Calculations on hexagonal CuS(213̄0) surface with r²SCAN yield a work function of 5.35 eV.

With r²SCAN, we obtain for HgTiO₃ (#14) a bulk modulus of 72 GPa.

With r²SCAN+rVV10, we obtain for V₂O₃(SO₄)₂ (#5) (spin-unpolarized) a volume of 11.8 Å³ per atom. Experimentally, V2O3(SO4)2 (P21/c) has a volume of 13.47 Å³/atom (diffraction).

With HSE, we obtain for Li₃Ag₂Al₃Se₆Br₂ (#217) a computed least direct gap of 3.29 eV.

Calculations on Na5Y4Si4O17 (I-4) with r²SCAN yield a density of 3.92 g/cm³, an energy above competing phases of 17 meV/atom and a cohesive energy of 6.03 eV/atom.

With r²SCAN+rVV10, we obtain for LaMgSiO₄F (#15) a computed least direct gap of 5.70 eV.

Calculations on BaY3Si8CN13 (P3) with r²SCAN0 yield an energy of formation of -1.48 eV per atom.

With r²SCAN, we obtain for La4Cu2Te3 (C2/m) a net moment of 0.00 μB per atom.

Calculations on RbZn₂VMoO₈ (#2) with HSE yield a computed least direct gap of 4.62 eV.

Calculations on Ni2AuSn4 (R-3m) with r²SCAN yield a shear modulus of 44 GPa and a Young's modulus of 115 GPa.

Calculations on Ba₃TaF₁₁ (#69) with HSE yield a computed band gap of 7.01 eV.

With r²SCAN, against HSE06's band edges, we obtain for a P dopant on a S site in ZnBeS₂ (#122) a defect's acceptor level, above the valence-band top of 1.34 eV, a defect's deepest level, from the nearer band edge of 1.34 eV, a peak energy of the acceptor's emission of 2.38 eV and a defect's classical barrier to capture of 3.33 eV.

With derived from HSE06, and from a hydrogen-like model (on r²SCAN+rVV10's band mass), and from the study of a defect (r²SCAN+rVV10, against HSE06's band edges), we obtain for a Cl dopant on a S site in In₂SeS₂ (#166) a formation energy of the ionised donor at the conduction-band bottom of -0.06 eV.

With r²SCAN, we obtain for Ag2CuSbS4 (I-42m) a volume of 22.4 Å³ per atom.

Calculations on Cs2B3C15 (P63/mmc) with r²SCAN yield a bulk modulus of 91 GPa.

With r²SCAN, we obtain for Tl₂VF₇ (#227) a density of 5.21 g/cm³, an energy above competing phases of 82 meV/atom and a cohesive energy of 4.03 eV/atom.